SnHgSeTe in Pmm2, -1% uniaxial strain along [001] | PW91 | theoretical E_g: 0.00 eV
rock-salt PbTe | GW (G₀W₀@PBEsol) | theoretical E_g: 0.97 eV [lab value: band gap = 0.32 eV (298 K)]
hcp Cu in P63/mmc, ε_biax = +1.6% in the (0001) plane, all other strains zero | PBE+D3(BJ) | theoretical E_g: 0.00 eV [lab value: unstrained Cu (Fm-3m): band gap = 0 eV (a metal, no gap)]
SbBN2 in P3m1 | vdW-DF | theoretical E_g: 0.00 eV
Ta5NbN3 in Cm, +2% equibiaxial strain in (001) | LAK | theoretical E_g: 0.00 eV
GeSi5 in Imm2, +2.4% shear strain between [100] and [001] | DFT-PBEsol | theoretical E_g: 0.32 eV
ordered Ta0.4Nb0.6N in R-3m, at 20 GPa | MS2 | theoretical E_g: 0.00 eV
Cs3Rb3O2Br2 in Fmmm, +3% equibiaxial strain in (001) | DFT-PBE (remark: doubtful: the gap is so narrow that the bands may be crossed or inverted) | theoretical E_g: 0.10 eV
InAlO3 in I4/mcm | HSEsol | theoretical E_g: 2.10 eV
α-quartz SiO2 in P3121, -0.75% equibiaxial strain in (0001) | HSE06+D3(BJ) | theoretical E_g: 7.47 eV [lab value: unstrained SiO2 (quartz, P3121): band gap = 9.0 eV (approximate)]
YLuSi2O7 in C2, at 4.5 GPa | DFT-HSE06 | theoretical E_g: 6.70 eV
Ga2AlN3 in P3m1, ε_biax = +3% in the (0001) plane, all other strains zero | HSEsol | theoretical E_g: 3.14 eV [lab value: Ga2AlN3 (alloy, P63mc): band gap = 4.09 eV (film, photoluminescence peak)]